- ordered Ga0.5Al1.5BAs3 (Cm, no. 8), -1.5% (001) biaxial strain, out-of-plane dimension fixed: LDA theoretical direct gap Eg,dir 0.331 eV
- ordered CuAl0.5Ga0.5O2 (P-3m1, no. 164): GW (G0W0 from PBE) theoretical direct gap Eg,dir 3.040 eV
- hexagonal WSi2 (P6222), -2% biaxial strain in the (11-20) plane: HSE06 theoretical direct gap Eg,dir 1.066 eV
- BaSr2Hf3O9 (P-3m1, no. 164): HSE06 theoretical direct gap Eg,dir 5.483 eV
- half-Heusler titanium cobalt antimonide, +2.4% isotropic strain within the (111) plane: GW (G0W0 from PBE) theoretical direct gap Eg,dir 1.889 eV
- monoclinic hafnium dioxide (P21/c, no. 14), +3% isotropic strain within the (001) plane: GW (G0W0 from PBE) theoretical direct gap Eg,dir 5.581 eV [experimental value: unstrained HfO2 (monoclinic, P21/c): smallest direct gap 5.61 eV (powder, 300 K, diffuse reflectance)]
- scandium orthoaluminate (C2/c, no. 15): TPSS theoretical direct gap Eg,dir 4.136 eV
- Ga2AlP3 (I-4m2, no. 119), +1% [100] uniaxial strain: GW (G0W0 from PBEsol) theoretical direct gap Eg,dir 2.343 eV